DFT results

CAl4Cl6O (R3m), at 1 GPa by r2SCAN+D3(BJ)-ATM => cell volume per atom 25 Å³/atom
Ag1 Se2 Y1 (C2/m, #12), +1.5% biaxial strain in the (100) plane by GGA-PBEsol => theoretical smallest valence-to-conduction band gap at the same k-point 1.685 eV
Ge1 Pt1 (P6₃/mmc, #194) by HSE06 hybrid DFT (remark: doubtful: it includes the strain energy of another functional's geometry) => formation enthalpy -0.5 eV atom⁻¹ [measured: Ge1 Pt1 (Pnma): formation enthalpy -91 kJ/mol (by direct synthesis calorimetry)]
Hf1 N5 Ti2 W2 (R3m, #160) by SevenNet-l3i5 (machine-learned potential) (remark: doubtful: it relaxed to a cell whose proportions differ from the given one's by over 8%) => compression modulus 268 GPa
Ag2 Ba1 Si1 Zn1 (Imm2, #44) by GGA-PBEsol => formation enthalpy -0.2 eV atom⁻¹
N4 V3 Zr1 (Cmmm, #65) by GGA-PBEsol => density of states within about 0.2 eV of the Fermi energy 0.691 states/eV per atom, spin polarization ratio near the Fermi energy 16.55 %, largest local spin magnetic moment μ_spin 0.422 μ_B
Ru1 V4 W1 (P4/mmm, #123) by MS0 (remark: doubtful: it includes the strain energy of another functional's geometry) => formation enthalpy -0.3 eV atom⁻¹
Br1 Cl5 Cs2 Ni1 (I4mm, #107), +2.4% biaxial strain in the (001) plane by sX-LDA => theoretical smallest valence-to-conduction band gap at the same k-point 1.560 eV
Cu2 Si2 U1 (P4/nmm, #129) by r2SCAN meta-GGA => magnetic moment 0.5 μB/atom [measured: Cu2 Si2 U1 (I4/mmm): saturation moment per atom 0.31 μB (single crystal, 4.2 K, magnetisation)]
Ba3La6CoRu2 (P-31m) by HSE06 hybrid DFT => theoretical band gap E_g 0.0 eV
Hg6 S1 Se6 Sn2 Te1 (Imm2, #44) by GGA-PBEsol => formation enthalpy -0.2 eV atom⁻¹
ordered Mg₀.₂₅Zn₀.₇₅Se (C2/m, #12) by optPBE-vdW => formation enthalpy -0.6 eV atom⁻¹